Calculated properties

Within r2SCAN meta-GGA, Ge2SnN4 [R3m] is found to have a mean electronic relative permittivity of 6.921 and a long-wavelength refractive index (mean over directions) of 2.631.
Within DFT (PBEsol), Co3Ge2 [P-6m2] is found to have a volume of 12.5 Å³/atom.
When undoped LiGaSe2 (Pna21) is measured, the band gap is 3.57 eV. Within HSE06@PBE, a substitutional Na impurity at the Li site in LiGaSe2 (LGSe) [P-4m2] (1 in 8) is found to have a calculated widest gap near the Fermi level of 2.103 eV and a calculated gap between filled and empty levels of 2.103 eV.
Within DFT-LDA, the (110) surface of zinc-blende CdTe [F-43m] (4.7 Å film) (remark: doubtful: it includes the strain energy of another functional's geometry) is found to have a surface energy of 0.30 J/m2.
Within PBE+D3, a two-dimensional (2D) nanosheet of InOCl (indium oxychloride) [Pmmn] (1 layer) is found to have an ionization potential of 7.73 eV.
Within PW91, Pb3Sn [C2/m] is found to have a density of states within about 0.4 eV of the Fermi level of 0.517 states/eV per atom.
The (110) surface of SrAg2 [Imma] (4.0 Å film) was studied in MACE-MPA-0 (machine-learned potential), where its surface energy equals 0.65 J/m2.
In the lab, Fe (Im-3m) shows a mean surface energy of 2.17 J/m². The (001) surface of bcc Fe [Im-3m] (15.6 Å film) was studied in EAM (force field), where its surface energy equals 2.46 J/m2.
Within DFT-LDA, a two-dimensional (2D) nanosheet of chloromagnesite (magnesium chloride) (4 layers) is found to have an electron affinity of 3.32 eV.
In the lab, V2O5 (Pmmn) shows an electron affinity of 6.46 eV. The (010) surface of α-vanadium(V) oxide (17.5 Å film) was studied in DFT (PBEsol), where its electron affinity equals 5.63 eV.
A sheet of HfNI (under -2% of biaxial strain in its plane) was studied in revPBE, where its calculated widest gap near the Fermi level equals 0.812 eV and its calculated gap between filled and empty levels equals 0.812 eV.
When AgGaSe2 (I-42d) is measured, the volume is 24.26 Å³/atom (diffraction). chalcopyrite AGSe was studied in DFT (PBEsol), where its volume equals 24.3 Å³/atom.
A two-dimensional (2D) nanosheet of Hf2SSe3 [Pm] (2 layers) was studied in r2SCAN+D3(BJ), where its electron effective mass equals 0.39 m_e.
Within r2SCAN+D3(BJ), the (110) surface of zinc blende aluminum phosphide (3.9 Å film) is found to have an ionization potential of 6.30 eV.
Within PBE+D3(BJ), SnSiGe8C2 [Cm] is found to have a calculated band gap of 0.00 eV.
MgZnSi2O6 [R3] was studied in RPBE (remark: doubtful: it includes the strain energy of another functional's geometry), where its energy of mixing from ZnSiO3 and MgSiO3 in the R-3 structure equals -4.669 meV/atom.